1. hexagonal zinc telluride [P63mc]: DFT (PBEsol) volume 27.9 Å³/atom [experiment: volume 27.59 Å³/atom (diffraction)]
2. zirconium tungsten nitride (ZrWN2) [P3], Ti substituting for Zr (3-fold site), 1 out of 9: DFT (PBEsol) substitution energy 0.06 eV
3. hafnium nitride (Hf4N3) [I4/mmm], (100) surface, film thickness 9.0 Å: DFT (PBEsol) density of states within about 0.2 eV of the Fermi level 0.599 states/eV per atom
4. manganese cobalt antimonide (MnCoSb4) [P2/m]: DFT (PBEsol) (remark: without LO-TO splitting) highest zone-center phonon 279 cm-1
5. vanadium tantalum carbide (VTaC2) [P4/mmm], (110) surface, film thickness 6.5 Å: r2SCAN meta-GGA surface energy 1.55 J/m2
6. Ni2GeSi [P21/m]: DFT (PBE) shortest distance between two atoms 2.286 Å
7. La2Au6SnSiAl2 [C2/m]: DFT (PBE) density 10.91 g/cm³, mean distance to the nearest neighbour 2.788 Å, lattice constant a 11.10 Å, lattice constant b 9.108 Å, lattice constant c 5.857 Å, β of the conventional cell 121.4 °
8. zirconium tantalum iridium silicide (ZrTaIr2Si2) [Pmn21], (100) surface, film thickness 3.9 Å: MACE-MPA-0 (machine-learned potential) surface energy 2.26 J/m2